| formula | space group | case | method | remark | result | measured |
|---|---|---|---|---|---|---|
| cadmium nitride (CdN6) | C2 | at 10 gigapascals | DFT-HSE06 | - | computed E_g (direct) 2.483 eV | - |
| Ca3PCl3 | Cmmm | - | RS-DDH | - | computed E_g (direct) 3.461 eV | - |
| B2PSb | R3m | +0.5% uniaxial deformation along [0001] | CAM-B3LYP | - | computed E_g (direct) 4.989 eV | - |
| indium gallium phosphide (In2Ga3P5) | R3m | - | DFT-HSE06 | - | computed E_g (direct) 1.635 eV; m_h* (harmonic average over directions) 0.257 m0 | Ga0.6In0.4P (alloy, F-43m): optical gap 1.85 eV (continuous film 3-3.5 nm thick on GaP(111), made by In ion implantation and annealing, optical absorption edge extrapolation) |
| hafnium zirconium iodide (HfZr3I8) | R3m | - | DD-PBE0 | - | computed E_g (direct) 0.891 eV | - |
| Pb2MgBr5Cl | Cm | - | DFT-PBEsol | - | computed E_g (direct) 3.281 eV | - |
| MgOF | C2/m | - | PBEsol+D3 | - | computed E_g (direct) 4.024 eV | - |
| Sr3STe2 | P-3m1 | - | GW (G₀W₀@LDA) | - | computed E_g (direct) 3.416 eV | - |
| γ-GaSe | R3m | +2% uniaxial strain along [1-100] | r²SCAN+D3(BJ) | - | computed E_g (direct) 1.258 eV | unstrained GaSe (R3m): band gap 2.0 eV |
| Ca4PCl5 | C2/m | +1% uniaxial deformation along [100] | DD-PBE0 | - | computed E_g (direct) 3.924 eV | - |
| Cu2InPSe4 | I-42m | - | r²SCANh | - | computed E_g (direct) 0.877 eV | - |
| lanthanum silver zinc arsenide (LaAgZnAs2) | P3m1 | fixed LaAgZnP2 cell | HSE12s | - | computed E_g (direct) 1.020 eV | - |
| ScBiO2S | P4mm | - | DD-RSH-CAM | - | computed E_g (direct) 3.756 eV | - |
| K2NiF4-type MgRb2F4 | - | - | vdW-DF2 | - | computed E_g (direct) 6.098 eV | - |
| BAl3N3P | Amm2 | - | DFT-PBEsol | - | computed E_g (direct) 0.665 eV | - |
| ZnBaS2O8 | R-3 | - | DD-r²SCANH | - | computed E_g (direct) 9.814 eV | - |
| AgCuBeGeS4 | I-4 | - | DFT-r2SCAN | - | computed E_g (direct) 0.805 eV | - |
| strontium zinc phosphide (SrZn2P2) | I4/mmm | - | DFT-HSE06 | - | computed E_g (direct) 1.383 eV | SrZn2P2 (P-3m1): smallest direct gap 1.89 eV (powder, diffuse reflectance) |
| indium gallium phosphide (InGa2P3) | Cmc21 | -2.4% isotropic strain within the (100) plane | DFT-HSE06 | - | computed E_g (direct) 1.822 eV | - |
| CrW2Se4Te2 | P3m1 | - | DFT-HSE06 | not the ground state; doubtful | computed E_g (direct) 1.195 eV | - |
| pyrite-type SiN2 | - | +1% uniaxial deformation along [110] | DFT-PBEsol | - | computed E_g (direct) 5.564 eV | - |
| MgCN2 | P63/mmc | - | GLLB-SC | - | computed E_g (direct) 6.462 eV | - |
| N2S3O | Cc | - | DD-r²SCANH | - | computed E_g (direct) 4.314 eV | - |
| YIrH6 | R-3m | - | DFT-HSE06 | - | computed E_g (direct) 3.803 eV; m_h* (harmonic average over directions) 0.295 m0; Voigt–Reuss–Hill shear modulus 49.26 GPa; Young's modulus (Voigt–Reuss–Hill average) 123.9 GPa; second-order elastic constant C11 174.7 GPa; second-order elastic constant C12 44.55 GPa | - |
| indium gallium arsenide (InGa3As4) | P-4m2 | - | DFT-HSE06 | - | computed E_g (direct) 0.991 eV | In0.25Ga0.75As (alloy, F-43m): band gap 1.18 eV (film, strained on GaAs, optical measurement) |
| indium gallium nitride (In2GaN3) | P-3m1 | - | DFT-HSE06 | - | computed E_g (direct) 1.684 eV | - |
| Ca2Ta2O7 | P-1 | on the lattice of Ca2V2O7 | r²SCAN+rVV10 | - | computed E_g (direct) 4.753 eV | - |
| Rb2TeO3 | P321 | on the lattice of Cs2TeO3 | r²SCAN+D3(BJ) | - | computed E_g (direct) 4.072 eV | - |
| magnesium aluminum telluride (MgAl2Te4) | I-4 | - | DFT (LDA) | - | computed E_g (direct) 2.059 eV | - |
| rubidium sodium magnesium oxide (RbNaMgO2) | C2/c | +3% isotropic strain within the (001) plane | DFT-HSE06 | - | computed E_g (direct) 3.992 eV; E_strained − E_unstrained 8.229 meV per atom; average in-plane stress (tensile positive) 2.652 GPa | - |
| cadmium hafnate | R-3 | - | AM05 | - | computed E_g (direct) 3.137 eV | - |
| B2CS | I-42d | - | HSEsol | - | computed E_g (direct) 2.134 eV | - |